Computed values

WMoN2 (Pmm2, no. 25)
functional: DFT-PBE
bulk modulus B_0: 355 GPa

ScMn4Al8 (I4/mmm), +1.5% uniaxial strain along [100], other dimensions held
functional: DFT-PBEsol
DOS within ~0.4 eV of E_F: 0.667 states/eV per atom
energy relative to the unstrained structure: 2.742 meV/atom
applied uniaxial stress (σ > 0 for tension): 4.297 GPa

HfW2N3 (I4/mmm, no. 139)
functional: DFT-PBE
ΔE_f: -0.37 eV atom⁻¹

K2Te3 (Pnma, no. 62), (001) in-plane biaxial strain of +2.25%
functional: PBE+D3(BJ)
energy relative to the unstrained structure: 3.359 meV/atom
mean in-plane normal stress in the tension-positive convention: 0.659 GPa

Ga4Al2P3Sb3 (Pm, no. 6)
functional: DFT-PBE
remark: doubtful: it includes the strain energy of another functional's geometry
ΔE_f: -0.24 eV atom⁻¹

SrAlGa (P-6m2, no. 187)
functional: BLYP
DOS within ~0.2 eV of E_F: 0.513 states/eV per atom
average band velocity magnitude at E_F: 4.581 10⁵ m/s

TaW2MoN4 (P3m1, no. 156)
functional: DFT-PBEsol
unit cell dimension a: 2.968 angstrom
length of lattice vector c: 12.49 angstrom
calculated density: 12.21 g cm⁻³
mean nearest-neighbour (NN) spacing: 1.973 angstrom
minimum first-shell distance around W: 1.955 angstrom
d_max from W to its first coordination shell: 2.083 angstrom

NaCl-type SnSe
functional: DFT-PBE
bulk modulus B_0: 49 GPa
experiment: SnSe (alpha-SnSe, GeS type, orthorhombic Pnma): bulk modulus 31.1 GPa (synchrotron powder XRD in DAC)